{"formula": "HMn₂O₆Y", "sg": "#8", "xc": "r2SCAN+rVV10", "formation energy from the elements [eV/atom]": -2.43}
{"formula": "AsI₃", "sg": "#147", "observed": "AsI3 (R-3): volume = 40.19 Å³/atom (diffraction)", "xc": "r2SCAN+D4", "V/N [Å³ per atom]": 40.3}
{"formula": "CuGa₂O₇Sr₂", "sg": "#113", "xc": "DFT (r2SCAN)", "formation energy from the elements [eV/atom]": -1.97}
{"formula": "Ac₃Ge₄Pt₄", "sg": "#71", "xc": "DFT (r2SCAN)", "formation energy from the elements [eV/atom]": -1.06}
{"formula": "cobalt pentlandite (Co₉S₈)", "case": "non-spin-polarized", "observed": "Co9S8 (Fm-3m): density = 5.321 g/cm³ (pycnometry), cohesive energy = 4.23 eV per atom", "xc": "r2SCAN+rVV10", "calculated density [g cm⁻³]": 5.76, "cohesion energy [eV/atom]": 4.54, "DOS at the Fermi level [per eV per atom]": 0.313}
{"formula": "CsLiFe2S4", "sg": "Cm", "xc": "DFT (r2SCAN)", "site magnetic moment (max.) [μB]": 3.43, "magnetic polarization J [T]": 0.00, "energy gain of the FM state over the most stable alternative spin configuration [meV per magnetic atom]": -464}
{"formula": "NaWAsO6", "sg": "P312", "xc": "DFT (r2SCAN)", "V/N [Å³ per atom]": 12.4}
{"formula": "AsTeY", "sg": "#62", "xc": "r2SCAN+rVV10", "magnetic moment per atom [Bohr magnetons per atom]": 0.00}